Computed values

When orthorhombic CrHfP in Pnma is calculated with DFT-r2SCAN, the V/N is 14.8 Å³ per atom.
We ran DFT-HSE06 on orthorhombic AlBe₂CuSe₄ in Cmc2₁ and found that its V/N is 19.4 Å³ per atom.
When tetragonal AlGaZn₂Te₄ in I-42m is calculated with r²SCAN+rVV10, the V/N is 31.3 Å³ per atom.
When tetragonal PbBa₃O₅ in P4/mmm is calculated with r²SCANh, the V/N is 18.7 Å³ per atom.
When monoclinic MnCaSrSb₂ in Cc is calculated with DFT-HSE06, the V/N is 31.2 Å³ per atom.
When trigonal La₂SiCl₂ in P-3m1 is calculated with DFT-r2SCAN, the V/N is 30.6 Å³ per atom.
When monoclinic BiLi₅S₄ in P2₁/m is calculated with r²SCAN+rVV10, the V/N is 18.4 Å³ per atom.
When monoclinic NbNaCl₆ in P2₁ is calculated with r²SCAN+rVV10, the V/N is 25.3 Å³ per atom. In the lab, NbNaCl6 (P21/c) shows a volume of 26.04 Å³/atom (diffraction).
When LiTmAu2 in Fm-3m is calculated with DFT-PBE, the V/N is 19.6 Å³ per atom.
We ran DFT-r2SCAN on tetragonal U₂SiN₄ in I4/mmm and found that its V/N is 11.5 Å³ per atom.
When Ca4MnTe5 in R-3m is calculated with DFT-r2SCAN, the V/N is 30.9 Å³ per atom.
When BaPa2O6 in R-3m is calculated with DFT-r2SCAN, the V/N is 15.0 Å³ per atom.